Calculated properties

[hybrid DFT (HSE06)] Cd3 S1 Te3 Zn1 [P3m1]: E_f = -0.61 eV per atom
[DFT (r2SCAN)] Br1 Cl1 Fr2 I4 K4 [Cm]: Γ-point frequency of the computational cell's topmost phonon branch = 138.1 1/cm, energy relative to the composition-weighted average of FrK2I2Br and FrK2I2Cl in their Cm forms = 1.004 meV/atom
[DFT (PBEsol)] ScCdGaAl [Pmmm]: E_f = -0.41 eV per atom
[RPA@PBEsol] Co1 V1 [Pm-3m] (remark: doubtful: it includes the strain energy of another functional's geometry): E_f = -0.08 eV per atom
[HSEsol] As4 Be1 Hg1 Pb2 [I-42m]: V/N = 25.5 Å³/atom
[PET-OMat-S (machine-learned potential)] Ge3 Pb4 Sn3 [R3m]: min. optical phonon freq. at Γ (imag. as negative) = 12.69 1/cm
[DFT (r2SCAN)] Cl6 In2 Na1 Sc1 [R3]: calculated smallest valence-to-conduction band gap at the same k-point = 3.381 eV
[PET-OMat-S (machine-learned potential)] Al1 Ba1 Sr1 Zn1 [R3m]: V/N = 38.1 Å³/atom
[LAK] MgTa2Zr [P4mm], on the lattice of MgHf2Zr: N(E) within ~0.2 eV of EF = 0.999 states/eV per atom, average Fermi velocity = 2.520 10⁵ m/s
[hybrid DFT (HSE06)] alpha-BaZrP2O8 [C2/m]: D_calc = 3.814 g/cc, mean NN distance = 1.679 Å, length of lattice vector a = 8.658 Å, lattice parameter b = 5.320 Å, unit-cell parameter c = 7.920 Å, lattice parameter β (conventional cell) = 92.75 ° [experiment: a = 8.563, b = 5.308, c = 7.896 Å (298 K, powder X-ray diffraction, on the paper's own axes)]
[DFT (PBEsol)] W2Ru3PtNi2 [Fmmm]: E_f = -0.07 eV per atom
[vdW-DF-cx] B4 In1 N3 P2 [Cm] (remark: doubtful: it includes the strain energy of another functional's geometry): E_f = -0.40 eV per atom
[DFT (r2SCAN)] K2 Se1 Sn1 Te1 [P2_1/m]: static dielectric constant ε0 = 12.8
[HSE12+SOC] Au1 Ni2 Sn1 [P4/mmm]: min. optical phonon freq. at Γ (imag. as negative) = 73.30 1/cm
[hybrid DFT (HSE06)] Ag1 H5 Rb4 [R-3m]: E_f = 0.04 eV per atom
[PET-OMAD-S (machine-learned potential)] Cd3 Mg2 Se5 [I-4m2]: C44 = 19.92 GPa, ν_VRH = 0.375, polycrystalline longitudinal sound velocity = 3.763 km/s, polycrystalline transverse sound velocity = 1.685 km/s, ΘD (elastic) = 187.9 K